Computed values

With r2SCAN+rVV10, we obtain for niobium(IV) sulfide (space group No. 166) a V/N of 20.0 Å3/atom.

With PET-OMat-S (machine-learned potential), we obtain for CuCo₅ (space group No. 189) a V/N of 11.0 Å3/atom.

Calculations on Pd₆GeSi₂ (space group No. 189) with WC yield a V/N of 14.3 Å3/atom.

Calculations on Ti₂Ni₂GeSi (space group No. 160) with PET-OMat-S (machine-learned potential) yield a V/N of 14.8 Å3/atom.

With AM05, we obtain for CrAl₃ (space group No. 139) (remark: not the ground state) a V/N of 14.0 Å3/atom.

With PET-OMat-S (machine-learned potential), we obtain for CdPb₃Te₄ (space group No. 25) a V/N of 34.6 Å3/atom.

Calculations on InAl₃Sb₂As₂ (space group No. 8) (-0.8% biaxial strain in the (010) plane) with PBEsol yield a V/N of 26.9 Å3/atom.

With rVV10, we obtain for Ti4Nb4SeS3 (space group I4mm) a V/N of 17.9 Å3/atom.

Calculations on BeCd₂O₃ (space group No. 44) (-1.6% biaxial strain in the (001) plane) with MACE-MPA-0+D3(BJ) (machine-learned potential) yield a V/N of 12.3 Å3/atom.

With PBEsol, we obtain for Cs₅Rb₃Te₄ (space group No. 6) a V/N of 48.3 Å3/atom.

With PBEsol, we obtain for ScAgIn (space group No. 6) (remark: doubtful: it relaxed to a cell whose proportions differ from the given one's by over 8%) a V/N of 20.2 Å3/atom.

In the lab, LiO (P63/mmc) at ambient pressure shows a volume of 8.47 Å³/atom (diffraction). With AM05, we obtain for dilithium peroxide (space group No. 189) (at 9 GPa) a V/N of 7.6 Å3/atom.